Calculated properties

We ran PET-OMat-S (machine-learned potential) on ScAlN₂ [R-3m] and found that its volume per atom is 10.0 A^3/atom.
We ran GGA-PBEsol on CdZn5S6 [P3m1] and found that its volume per atom is 20.1 A^3/atom.
We ran GGA-PBEsol on CuAsF₄ [Cmmm] and found that its volume per atom is 13.3 A^3/atom.
When GeSe (Pnma) is measured, the volume is 22.91 Å³/atom (diffraction). When cubic GeSe is calculated with PW91, the volume per atom is 22.8 A^3/atom.
Experiment gives unstrained TiO2 (P42/mnm) a volume of 10.41 Å³/atom (diffraction). We ran r2SCAN meta-GGA on rutile TiO₂ [P4₂/mnm] (biaxially strained by -1.5% in the (100) plane) and found that its volume per atom is 10.3 A^3/atom.
We ran GGA-PBEsol on Cd₃PBi [Cmme] and found that its volume per atom is 25.8 A^3/atom.
As measured, unstrained Cs2SnI6 (Fm-3m) has a volume of 43.67 Å³/atom (293 K, diffraction). When Cs₂SnI₆ [Fm-3m] (+1% [001] uniaxial strain) is calculated with GGA-PBEsol, the volume per atom is 43.0 A^3/atom.
We ran GGA-PBE on Sn₂Pt₂S₇Se [Cm] (-2% [010] uniaxial strain) and found that its volume per atom is 23.1 A^3/atom.
We ran EAM (force field) on AlMo [P3m1] and found that its volume per atom is 17.1 A^3/atom.
When ZnIn₂HfO₆ [R-3] is calculated with GGA-PBE, the volume per atom is 12.9 A^3/atom.
We ran GGA-PBEsol on Li₄NiHg₂Sn [R3m] (+0.8% [0001] uniaxial strain) and found that its volume per atom is 16.2 A^3/atom.
We ran GGA-PBEsol on RuIr3GeSi3 [R3] and found that its volume per atom is 13.3 A^3/atom.
When SnGe₂Si₅ [P3m1] (biaxially strained by -1.6% in the (0001) plane) is calculated with GGA-PBEsol, the volume per atom is 21.7 A^3/atom.
When WTi₄C₅ [R-3m] is calculated with GGA-PBE, the volume per atom is 10.2 A^3/atom.
When LaPbAlTiO₆ [F-43m] (+3% [001] uniaxial strain) is calculated with GGA-PBEsol, the volume per atom is 11.5 A^3/atom.
We ran rVV10 on SnHfO₄ [Cmmm] and found that its volume per atom is 12.9 A^3/atom.
Measurements on unstrained SiO2 (P3221) find a volume of 12.56 Å³/atom (diffraction). When quartz (SiO₂) [P3₂21] (biaxially strained by +1% in the (0001) plane) is calculated with non-SCC DFTB (tight binding), the volume per atom is 12.5 A^3/atom.
When Sc₂GaAlO₆ [Cm] (+1.5% [100] uniaxial strain) is calculated with GGA-PBEsol, the volume per atom is 11.0 A^3/atom.
When Mg₂ZnO₃ [I4/mmm] (biaxially strained by +0.8% in the (001) plane) is calculated with SevenNet-0 (machine-learned potential), the volume per atom is 9.9 A^3/atom.
We ran GGA-PBEsol on AgCo [P-6m2] and found that its volume per atom is 13.8 A^3/atom.
We ran GGA-PBE on YScPb [I4/mmm] and found that its volume per atom is 27.5 A^3/atom.
Measurements on Ni2In3 (P-3m1) find a volume of 17.65 Å³/atom (diffraction). When Ni₂In₃ [P-3m1] is calculated with DFT-LDA, the volume per atom is 16.9 A^3/atom.
When unstrained SiC (R3m) is measured, the volume is 10.33 Å³/atom (diffraction). When 4H-SiC (biaxially strained by -1.6% in the (0001) plane) is calculated with PET-OMat-S+D3(BJ) (machine-learned potential), the volume per atom is 10.0 A^3/atom.
Measurements on PbTe (Fm-3m) at ambient pressure find a volume of 33.73 Å³/atom (diffraction). We ran GGA-PBEsol on B1 PbTe (under an applied pressure of 1 GPa) and found that its volume per atom is 32.7 A^3/atom.